Calculated properties

compound  symmetry  system  method  remark  result  lab value
triclinic ScLu3S8  P1  -  DFT-r2SCAN  -  effective mass of electrons 0.46 m_0  -
rhombohedral ordered Ba3Mo0.5W0.5O6  R-3  -  DFT-PBEsol  -  elastic constant C44 18.21 GPa; highest Gamma-point phonon wavenumber of the calculated cell 754.9 cm⁻¹; Ba3MoO6–Ba3WO6 mixing energy (R-3 endmembers as reference) 0.933 meV atom⁻¹; ν_H 0.379; longitudinal sound speed in the polycrystalline material 4.474 km s⁻¹; aggregate shear-wave velocity V_S 1.975 km s⁻¹  -
tetragonal ZnCuMo  P4mm  -  PET-OMAD-S (machine-learned potential)  -  arithmetic mean of the Voigt and Reuss shear moduli 32.33 GPa; Hill-averaged Young's modulus 90.81 GPa; elastic constant C11 255.4 GPa; elastic constant C12 127.0 GPa; elastic constant C13 123.4 GPa; elastic constant C33 186.4 GPa  -
cubic BiRhS  P213  -  DFT-PBEsol  -  ν_H 0.284; longitudinal sound speed in the polycrystalline material 4.658 km s⁻¹; aggregate shear-wave velocity V_S 2.556 km s⁻¹; θ_D from the mean sound velocity 317.4 K  -
triclinic K3RbCs2TeS2Se3  P1  -  DFT-r2SCAN  -  mean atomic volume 39.4 Å³ per atom  -
wurtzite-derived Mg2SbN3  -  -  DFT-r2SCAN  -  length of lattice vector a 10.25 angstrom; unit-cell parameter b 5.894 angstrom; cell length c 5.357 angstrom; ρ_calc 4.357 g cm⁻³; mean nearest-neighbour (NN) spacing 2.008 angstrom; minimum first-shell coordination distance d_min of N 1.956 angstrom  -
tetragonal GeS2  I-42d  at 4 GPa  DFT-r2SCAN  -  calculated smallest valence-to-conduction band gap at the same k-point 2.938 eV  -
orthorhombic PtLaSi  Fdd2  -  SCAN+rVV10  -  mean density of states in a window of roughly ±0.4 eV centred on E_F 0.628 states/eV per atom  -
cubic ZrMg6O8  Fm-3m  -  evGW@r²SCAN  -  calculated smallest valence-to-conduction band gap at the same k-point 7.837 eV  -
cubic FeBi3O  Pm-3m  -  DFT-r2SCAN  not the ground state  ρ_calc 9.988 g cm⁻³; mean nearest-neighbour (NN) spacing 2.642 angstrom; length of lattice vector a 4.879 angstrom; average distance from the Fe site to its 12 nearest neighbors 3.450 angstrom  -
Cs2SnGeF2Br4  Pm  -  WC  doubtful: the cell and its end members may not have kept one structure  CsSnFBr2–CsGeFBr2 mixing energy (P21/m endmembers as reference) 1.970 meV atom⁻¹  -
CsCl-type MnNi  -  -  HSE12  -  mean atomic volume 13.0 Å³ per atom  volume = 13.23 Å³/atom (diffraction)
hexagonal FeVP  P63/mmc  -  DFT-HSE06  -  enthalpy of formation -0.13 eV atom⁻¹  -
tetragonal Ru2HfB2  I4/mmm  -  PET-MAD-S 1.6 (machine-learned potential)  -  mean atomic volume 12.2 Å³ per atom  -
rhombohedral ordered Ga0.25Al0.75Sb  R3m  -  DFT-PBEsol  -  lowest optical phonon frequency at Γ (imaginary shown as negative) 38.01 cm⁻¹; κ_l,avg (300 K) 30.80 W/m·K; κ_lat ⊥ c at 300 K 32.78 W/m·K; κ_l,avg (300 K, no isotope scattering) 31.32 W/m·K  -
hexagonal LuLaO3  P63/mmc  on the lattice of LaScO3  DFT-PBEsol  -  calculated band gap 3.10 eV  LuLaO3 (Pnma): optical gap = 5.6 eV (at an unstated temperature, on a single crystal)
tetragonal NiGaLa2B2N2  P-4m2  -  DFT-PBEsol  -  mean atomic volume 13.3 Å³ per atom  -
rhombohedral ScSbO3  R3m  -  DFT-r2SCAN  -  mean atomic volume 14.9 Å³ per atom  -
Sr2GaO4  I4/mmm  -  LAK  doubtful: the average over energy may be far from the value at the Fermi level itself, and can even change the other way  mean density of states in a window of roughly ±0.2 eV centred on E_F 1.314 states/eV per atom  -
Rb2Na2Mg3ZnAs4  Fmm2  -  DFT-HSE06  -  mean atomic volume 26.7 Å³ per atom  -
tetragonal ordered Mg0.5Zn0.5O  P4/nmm  +3% uniaxial strain along [100]  DFT-HSE06  -  calculated smallest valence-to-conduction band gap at the same k-point 4.542 eV  Mg0.5Zn0.5O (alloy, P63mc): band gap = 4.5 eV (film)
orthorhombic ordered Ta0.5Nb1.5Sn  Amm2  -  optB86b-vdW  -  mean density of states in a window of roughly ±0.2 eV centred on E_F 0.468 states/eV per atom  -
monoclinic In3MgSr2  Cm  -  DFT (LDA)  -  calculated band gap 0.00 eV  -
half-Heusler TiIrSb  F-43m  -  PET-OMAD-S+D3(BJ) (machine-learned potential)  without LO-TO splitting  highest-frequency Γ mode without LO–TO splitting 235 cm⁻¹  -